{"compound": "Sr2SeTe", "space_group": "R-3m", "method": "r2SCAN", "remark": "without LO-TO splitting", "top optical phonon [cm-1]": 157}
{"compound": "IrPd5As", "space_group": "P4/mmm, No. 123", "method": "SevenNet-0 (machine-learned potential)", "remark": "without LO-TO splitting", "top optical phonon [cm-1]": 209}
{"compound": "Zr3ScAg4", "space_group": "I4mm, No. 107", "method": "MACE-MPA-0 (machine-learned potential)", "remark": "without LO-TO splitting", "top optical phonon [cm-1]": 214}
{"compound": "rhombohedral graphite (carbon)", "space_group": "R-3m, No. 166", "method": "optB88-vdW", "remark": "without LO-TO splitting", "top optical phonon [cm-1]": 1554, "measured": "C (diamond, Fd-3m): highest zone-centre phonon = 1332 cm⁻¹ (single crystal, T2g, Raman)"}
{"compound": "BaPdO3", "space_group": "P63mc, No. 186", "method": "r2SCAN", "remark": "without LO-TO splitting", "top optical phonon [cm-1]": 605}
{"compound": "AgCu2AsTe4", "space_group": "I-42m, No. 121", "system": "+1.6% biaxial strain in the (001) plane, other dimensions held", "method": "PBEsol", "remark": "without LO-TO splitting", "top optical phonon [cm-1]": 183}
{"compound": "CuPt4", "space_group": "I4/m, No. 87", "system": "-0.8% biaxial strain in the (001) plane", "method": "PBEsol", "remark": "without LO-TO splitting", "top optical phonon [cm-1]": 191}
{"compound": "BaMgGa3", "space_group": "I-4m2, No. 119", "method": "PET-MAD-S 1.6 (machine-learned potential)", "remark": "without LO-TO splitting", "top optical phonon [cm-1]": 229}
{"compound": "sodium potassium niobate", "space_group": "Pm, No. 6", "system": "-0.75% biaxial strain in the (001) plane", "method": "PBEsol", "remark": "without LO-TO splitting", "top optical phonon [cm-1]": 856}
{"compound": "φ-AgIn2", "space_group": "I4/mcm, No. 140", "method": "r2SCAN", "remark": "without LO-TO splitting", "top optical phonon [cm-1]": 162}
{"compound": "LiKSO4", "space_group": "I-4, No. 82", "method": "r2SCAN", "remark": "without LO-TO splitting", "top optical phonon [cm-1]": 1126}
{"compound": "Sc5In3N8", "space_group": "Pmmm", "method": "PET-OMAD-S (machine-learned potential)", "remark": "without LO-TO splitting", "top optical phonon [cm-1]": 606}
{"compound": "W2MoPd", "space_group": "P4/mmm", "method": "PBEsol", "remark": "without LO-TO splitting", "top optical phonon [cm-1]": 247}
{"compound": "TaNb2Mo5", "space_group": "I4/mmm", "system": "-0.5% biaxial strain in the (001) plane", "method": "PBEsol", "remark": "without LO-TO splitting", "top optical phonon [cm-1]": 262}
{"compound": "CaPdGa6", "space_group": "P4/mmm", "system": "on the lattice of CaPdAl6", "method": "PBEsol", "remark": "without LO-TO splitting", "top optical phonon [cm-1]": 217}
{"compound": "ordered Sr0.5Ca0.5O", "space_group": "R-3m, No. 166", "method": "PET-OMAD-S (machine-learned potential)", "remark": "without LO-TO splitting", "top optical phonon [cm-1]": 451}
{"compound": "ferroelectric LN", "space_group": "R3c, No. 161", "system": "+0.5% biaxial strain in the (11-20) plane", "method": "HSE06", "remark": "without LO-TO splitting", "top optical phonon [cm-1]": 912, "measured": "unstrained LiNbO3 (R-3): highest zone-centre phonon = 738 cm⁻¹ (powder, Raman scattering)"}
{"compound": "SnPt3Ge2", "space_group": "P6/mmm, No. 191", "method": "LDA", "remark": "without LO-TO splitting", "top optical phonon [cm-1]": 246}
{"compound": "CsLiGeF6", "space_group": "P312", "system": "on the lattice of RbLiGeF6", "method": "r2SCAN", "remark": "without LO-TO splitting", "top optical phonon [cm-1]": 630}
{"compound": "BeCd2Zn3Te6", "space_group": "P3m1", "method": "PET-OMat-S (machine-learned potential)", "remark": "without LO-TO splitting", "top optical phonon [cm-1]": 456}
{"compound": "thallium(I) orthovanadate", "space_group": "Imm2, No. 44", "system": "+1.5% uniaxial strain along [100], other dimensions held", "method": "r2SCAN", "remark": "without LO-TO splitting", "top optical phonon [cm-1]": 830}
{"compound": "Al3As2Sb", "space_group": "P31m, No. 157", "method": "PET-OMat-S (machine-learned potential)", "remark": "without LO-TO splitting", "top optical phonon [cm-1]": 348}
{"compound": "Sr4TeSI2", "space_group": "P2/m, No. 10", "method": "r2SCAN", "remark": "without LO-TO splitting", "top optical phonon [cm-1]": 218}
{"compound": "CaMgZn2Ga", "space_group": "I-4m2, No. 119", "method": "HSE06", "remark": "without LO-TO splitting", "top optical phonon [cm-1]": 238}